We ran SevenNet-l3i5 (machine-learned potential) on CsAgTeCl6 (P312) and found that its volume per atom is 37 Å³ per atom.
When Mg4ScRh5 (P4/mmm) is calculated with PBEsol, the volume per atom is 15 Å³ per atom.
When LaScPtNiZn$_4$ (Amm2, no. 38) is calculated with HISS, the volume per atom is 18 Å³ per atom.
When PbSnO$_3$ (R3c, no. 161) is calculated with BEEF-vdW, the volume per atom is 14 Å³ per atom. In the lab, PbSnO3 (Fd-3m) shows a volume of 15.39 Å³/atom (diffraction).
When InGaNAs (R3m, no. 160) is calculated with r²SCAN+D3(BJ), the volume per atom is 19 Å³ per atom.
We ran PBEsol on HgMg₂SeSTe (Cm) and found that its volume per atom is 28 Å³ per atom.
We ran PBEsol on Hf$_3$ZrTi$_4$Ge$_4$ (Amm2, no. 38) and found that its volume per atom is 17 Å³ per atom.
When Bi$_2$InO$_4$F (C2/m, no. 12) is calculated with HSE06, the volume per atom is 14 Å³ per atom.